{"formula": "Ta3O6N(001) surface", "sg": "Cm, monoclinic", "xc": "r²SCAN", "surface energy σ [J/m^2]": 1.00}
{"formula": "IrSiTe", "sg": "Pbca, orthorhombic", "xc": "HSE06", "computed Eg (direct) [eV]": 1.05, "computed Eg^SOC [eV]": 0.96}
{"formula": "As2O5", "sg": "C2/c, monoclinic", "xc": "DD-r2SCANH with spin-orbit coupling", "computed energy band gap [eV]": 5.31}
{"formula": "NaZnAl13Te20", "sg": "P1", "xc": "r²SCAN", "E_form [eV/atom]": -0.59}
{"formula": "SrMg2N2", "sg": "P-3m1, trigonal", "xc": "r2SCAN+rVV10", "E_form [eV/atom]": -0.93}
{"formula": "KNa2Zr5Ni4Cu2Sn6", "sg": "P3m1, trigonal", "xc": "r²SCAN", "net spin moment [Bohr magnetons per atom]": 0.00}
{"formula": "Na2Pd5AlI2Br2", "sg": "I4/mmm, tetragonal", "xc": "r²SCAN", "net spin moment [Bohr magnetons per atom]": 0.00}
{"formula": "Rb2PdGeO4", "sg": "P4_2/m, tetragonal", "xc": "r²SCAN", "ρ_calc [g/cm3]": 4.97, "energy relative to the most stable decomposition products [meV per atom]": 99, "energy of cohesion [eV/atom]": 4.05}
{"formula": "Ba5Zr4O12", "sg": "I4/mmm, tetragonal", "xc": "GGA-PBEsol", "net spin moment [Bohr magnetons per atom]": 0.00}
{"formula": "SrIr4In2Ge4", "sg": "I-42m, tetragonal", "xc": "HSE06", "computed Eg (direct) [eV]": 0.96, "computed Eg^SOC [eV]": 0.42, "ρ_calc [g/cm3]": 10.89, "energy relative to the most stable decomposition products [meV per atom]": -50, "experimental value": "band gap = 0.25 eV (optical)"}
{"formula": "Ce20BiO42", "sg": "P-3", "xc": "r²SCAN", "remark": "the magnetic order is undecided", "largest atomic magnetic moment [Bohr magnetons]": 0.13, "magnetization [T]": 0.01}
{"formula": "Ca3HgZn2Al10Te20", "sg": "P1, triclinic", "case": "V_Al^{0}, aluminum-rich environment", "xc": "r²SCAN", "defect formation energy [eV]": 0.45}
{"formula": "MgCr2Pt9", "sg": "P4/mmm", "xc": "r²SCAN", "atomic volume [A^3/atom]": 14.9}
{"formula": "Zr3AlGe2Si3", "sg": "Fdd2, orthorhombic", "xc": "r²SCAN", "computed energy band gap [eV]": 0.00}
{"formula": "Be11PtSe12(110) surface", "sg": "Fdd2, orthorhombic", "xc": "r²SCAN", "surface energy σ [J/m^2]": 0.05}
{"formula": "CaHfN2", "sg": "P4/nmm", "xc": "r²SCAN", "atomic volume [A^3/atom]": 15.7}
{"formula": "wurtzite MgTe(10-10) surface", "xc": "r2SCAN+rVV10", "surface energy σ [J/m^2]": 0.43}
{"formula": "Zr5RuSb2", "sg": "I4/mcm, tetragonal", "xc": "r²SCAN", "atomic volume [A^3/atom]": 21.7}
{"formula": "CdIn2SiN4", "sg": "Pmn21", "xc": "r²SCAN", "r2SCAN electronic dielectric constant": 6.13}
{"formula": "Ni3Be2", "sg": "I4/mmm", "case": "(001) surface", "xc": "RPBE", "H adsorption energy (RPBE) [eV]": -0.45, "OH adsorption energy (RPBE) [eV]": -0.15, "RPBE ΔΔE_ads (H − OH) [eV]": -0.30}
{"formula": "TiFeGe", "sg": "Pnma, orthorhombic", "case": "elements: metals", "xc": "r²SCAN", "formation energy of the most stable exchange antisite pair [eV]": 1.74}
{"formula": "LuIn3O6", "sg": "R-3, rhombohedral", "xc": "r²SCAN", "E_form [eV/atom]": -2.31}
{"formula": "BeB12N2", "sg": "R-3m, rhombohedral", "xc": "r2SCAN+rVV10", "B0 [GPa]": 250}
{"formula": "Li2Ga2TiGeO8", "sg": "P2221", "case": "interstitial H", "xc": "r2SCAN, against HSE06's band edges", "depth of the donor charge transition level from the CBM [eV]": 1.00, "trap depth of the deepest defect level, relative to the nearest band edge [eV]": 1.00, "formation energy of H_i⁺ at the VBM relative to H2 gas [eV]": -2.13}